First-principles data

We ran DFT (PBEsol) on SnGe$_{2}$Te$_{3}$ (space group P3m1) and found that its atomic volume is 27.6 A^3/atom.
When ordered Mg$_{0.5}$Cd$_{0.5}$Te (space group P3m1) is calculated with DFT-LDA, the atomic volume is 32.8 A^3/atom.
When SiO2 (space group P6222) (-2.4% uniaxial strain along [1-100]) is calculated with Vashishta (force field), the atomic volume is 13.2 A^3/atom. Experimentally, unstrained SiO2 (P6222) has a volume of 13.23 Å³/atom (diffraction).
When InNiBr$_{3}$ (space group Pnma) is calculated with DFT-LDA, the atomic volume is 23.6 A^3/atom.
When β-silicon nitride ((0001) biaxial strain, ε = -1%) is calculated with GFN1-xTB (tight binding), the atomic volume is 11.2 A^3/atom. In the lab, unstrained Si3N4 (P63/m) shows a volume of 10.40 Å³/atom (295 K, diffraction).
When bilayer strontium ruthenate (Sr$_{3}$Ru$_{2}$O$_{7}$) (space group I4/mmm) (uniaxial strain ∥ [100]: +2%) is calculated with MACE-MPA-0 (machine-learned potential), the atomic volume is 13.6 A^3/atom. As measured, unstrained Sr3Ru2O7 (I4/mmm) has a volume of 12.96 Å³/atom (diffraction).
When Cu2InGaO4 (space group P-3m1) is calculated with DFT (PBEsol), the atomic volume is 12.3 A^3/atom.
When Al2Au2Pr (space group P4/nmm) is calculated with SevenNet-l3i5 (machine-learned potential), the atomic volume is 20.8 A^3/atom.
We ran SevenNet-l3i5 (machine-learned potential) on titanium orthosilicate (TiSiO$_{4}$) (space group P6$_{3}$mc) and found that its atomic volume is 21.0 A^3/atom.
When CaIn$_{2}$Al$_{2}$ (space group Imm2) is calculated with DFT (PBEsol), the atomic volume is 23.9 A^3/atom.
We ran DFT (PBEsol) on ZrTiNb$_{4}$N$_{6}$ (space group C2) ((001) biaxial strain, ε = +1.6%) and found that its atomic volume is 10.7 A^3/atom.
When InGaAl2Sb4 (space group P3m1) (P3m1 order with 30% unlike pairs) is calculated with DFT (PBEsol), the atomic volume is 30.4 A^3/atom.
We ran AM05 on TiTaO$_{4}$ (space group P$\bar{4}$2$_{1}$m) ((001) biaxial strain, ε = -2.25%) and found that its atomic volume is 10.9 A^3/atom.
When LaYSb$_{2}$ (space group P4/mmm) is calculated with DFT (PBEsol), the atomic volume is 31.2 A^3/atom.
When ordered Ta$_{0.25}$Nb$_{0.75}$P (space group C2) ((001) biaxial strain, ε = -3%) is calculated with r²SCAN+D3(BJ)-ATM, the atomic volume is 15.0 A^3/atom.
When GeSi$_{2}$N$_{4}$ (space group Pm) ((100) biaxial strain, ε = +1%) is calculated with PET-OMat-S (machine-learned potential), the atomic volume is 11.4 A^3/atom.
We ran DFT-LDA on Ti$_{3}$VSi$_{4}$ (space group Pmmm) and found that its atomic volume is 13.5 A^3/atom.
When Li$_{3}$Al$_{2}$ (space group R$\bar{3}$m) ((11$\bar{2}$0) biaxial strain, ε = +3.6%) is calculated with DFT (r2SCAN), the atomic volume is 17.2 A^3/atom.
We ran rev-vdW-DF2 on WMo$_{3}$Se$_{4}$Te$_{4}$ (space group P$\bar{6}$m2) ((0001) biaxial strain, ε = +1%) and found that its atomic volume is 23.2 A^3/atom.
When Sr2TiN2I2 (space group I4/mmm) (at 10 GPa) is calculated with DFT (PBEsol), the atomic volume is 18.9 A^3/atom.
We ran DFT (PBEsol) on CaTaTe$_{3}$ (space group P6$_{3}$/mmc) and found that its atomic volume is 29.1 A^3/atom.
When SnTi$_{3}$S$_{8}$ (space group P$\bar{4}$) is calculated with SevenNet-0 (machine-learned potential), the atomic volume is 28.3 A^3/atom.
We ran PET-OMat-S (machine-learned potential) on CdSn2Se2Te (space group C2/c) (C2 order with 56% unlike pairs) and found that its atomic volume is 28.6 A^3/atom.
When Sr2TiPbO6 (space group P4/mmm) is calculated with DFT (PBE), the atomic volume is 14.2 A^3/atom.